Computed values

Within r2SCAN+D3(BJ), monoclinic C₈H₈Br₄ (space group P2₁/c) (under 1 GPa pressure) is found to have a V/N of 12 Å3/atom. Measurements on C8H8Br4 (P21/c) at ambient pressure find a volume of 13.40 Å³/atom (173 K, diffraction).

trigonal PdNi₆Co₃Sn₂ (space group P-3m1) was studied in SevenNet-l3i5 (machine-learned potential), where its V/N equals 13 Å3/atom.

Within r2SCAN, monoclinic SnGe₅Se₅Te (space group P2/m) (under 1 GPa pressure) is found to have a V/N of 23 Å3/atom.

Within BEEF-vdW, tetragonal WNi₃ (space group P4/mmm) is found to have a V/N of 12 Å3/atom.

Within PBEsol, rhombohedral Al₂Ga₂BP₅ (space group R3m) (R3m chemical order, 0% hetero-pairs) is found to have a V/N of 19 Å3/atom.

TiNb3Se8 (space group P-3m1) was studied in LDA, where its V/N equals 20 Å3/atom.

Pb2ScBiO6 (space group Fm-3m) was studied in PBEsol, where its V/N equals 14 Å3/atom.

In4GaSb5 (space group R-3m) (at 2 GPa) was studied in PBEsol, where its V/N equals 26 Å3/atom.

tetragonal BaAg₂PbSi (space group I4mm) was studied in PBEsol, where its V/N equals 24 Å3/atom.

Within OFR2, cubic TiCoPtAl (space group F-43m) (uniaxial [001] strain of +2.4%) is found to have a V/N of 14 Å3/atom.

Within PBEsol, LiZnIn (space group C2/m) is found to have a V/N of 18 Å3/atom.

Within vdW-DF2, tetragonal Sr₄Sb₂Se (space group I4/mmm) is found to have a V/N of 42 Å3/atom.

Within Stillinger-Weber (force field), orthorhombic ordered Zn₀.₇₅Hg₀.₂₅S₀.₇₅Te₀.₁₂₅Se₀.₁₂₅ (space group Imm2) is found to have a V/N of 23 Å3/atom.

cubic Rb₃RhH₆ (space group Fm-3m) was studied in PBEsol, where its V/N equals 16 Å3/atom.

Within HSE06+D3, triclinic C₆H₁₂P₂O₈ (space group P-1) is found to have a V/N of 11 Å3/atom.

monoclinic WSn₂S₆ (space group C2/m) was studied in rev-vdW-DF2, where its V/N equals 22 Å3/atom.

Within rSCAN, CdPd2Ag (space group Fm-3m) is found to have a V/N of 16 Å3/atom.

hexagonal ScTi₂B₆ (space group P6/mmm) was studied in r2SCAN+rVV10, where its V/N equals 9 Å3/atom.

Within r2SCAN, In3Ga3Sb2As4 (space group P3m1) is found to have a V/N of 28 Å3/atom.

Within PBEsol, trigonal AuCo₂InSn₄ (space group P-3m1) is found to have a V/N of 20 Å3/atom.

Within SevenNet-l3i5 (machine-learned potential), SrSnO3 (space group Imma) is found to have a V/N of 14 Å3/atom. As measured, SrSnO3 (Pnma) has a volume of 13.13 Å³/atom (diffraction).

Within r2SCAN+rVV10, orthorhombic PbSnS₂ (space group Amm2) is found to have a V/N of 25 Å3/atom.

Within rev-vdW-DF2, rhombohedral TiS₂ (titanium disulphide) (space group R-3m) (under 2 GPa pressure) is found to have a V/N of 19 Å3/atom. In the lab, TiS2 (C2/m) at ambient pressure shows a volume of 39.12 Å³/atom (diffraction).

hexagonal AlB₂ (aluminium diboride) (space group P6/mmm) (uniaxial [1-100] strain of -1%) was studied in LDA, where its V/N equals 8 Å3/atom.